CsK3H4 [Pm-3m] / DFT (LDA) / bulk elastic modulus: 16 GPa
RuIrGeTi [P4mm] / DFT-PBEsol / lowest optical phonon frequency at Γ (imaginary shown as negative): 92.95 cm-1
Ti2RuCu [P4/mmm] / DFT (LDA) / formation energy per atom: -0.39 eV per atom
CaIn2 [P6_3/mmc] / DFT-PBE / formation energy per atom: -0.45 eV per atom
Ta3Ni [Pm-3m], lattice parameters set to Mo3Ni values / DFT-PBEsol / average DOS within approximately ±0.2 eV of the Fermi level: 1.063 states/eV per atom / Fermi-surface average of vF: 4.155 10⁵ m/s / largest single-site spin moment (m_max): 0.000 μ_B
Ta2CoNi [Pmmm] / DFT-r2SCAN / formation energy per atom: -0.06 eV per atom
LaB6 [Pm-3m] / DFT (LDA) / average DOS within approximately ±0.2 eV of the Fermi level: 0.132 states/eV per atom
Al2GaN3 [I4/mmm], lattice parameters set to Sc2GaN3 values / DFT (LDA) / calculated smallest direct gap: 1.716 eV [measured: Al2GaN3 (alloy, P63mc): band gap 4.87 eV (film, optical transmittance and reflectance)]
K4CdSb2 [R-3m] / DFT-r2SCAN / density: 2.701 g/cm^3 / mean NN distance: 3.189 Å / lattice parameter a: 6.057 Å / unit-cell parameter c: 29.75 Å / Sb-site bond distance averaged over the first neighbor shell: 2.660 Å
B2 MgAg [Pm-3m], at 15 GPa / DFT-r2SCAN / cell volume per atom: 15.5 A^3/atom [measured: MgAg (Pm-3m) at ambient pressure: volume 18.00 Å³/atom (diffraction)]
TaSi [Pm-3m] / DFT-PBEsol / cell volume per atom: 15.2 A^3/atom
PbPtSeTe [R3m] / PET-OMAD-S (machine-learned potential) / c44: 17.92 GPa / Poisson's ratio (Hill): 0.396 / longitudinal wave speed cL in a polycrystal: 2.782 km/s / transverse sound velocity vt of the polycrystalline aggregate: 1.154 km/s / Debye temperature from elastic constants: 134.4 K
B2AlN3 [I-4m2] / HSE06@PBE / calculated band-gap energy: 4.58 eV
rock-salt AgBr [Fm-3m], at 2 GPa / PET-OMAD-S (machine-learned potential) / cell volume per atom: 22.0 A^3/atom [measured: AgBr (Fm-3m) at ambient pressure: volume 24.07 Å³/atom (diffraction)]
B2 BePd [Pm-3m] / DFT-PBEsol / c44: 89.67 GPa / Poisson's ratio (Hill): 0.334 / longitudinal wave speed cL in a polycrystal: 5.744 km/s / transverse sound velocity vt of the polycrystalline aggregate: 2.867 km/s / Debye temperature from elastic constants: 431.1 K
ScGaAlN3 [P3m1] / PET-MAD-S 1.6 (machine-learned potential) / bulk elastic modulus: 237 GPa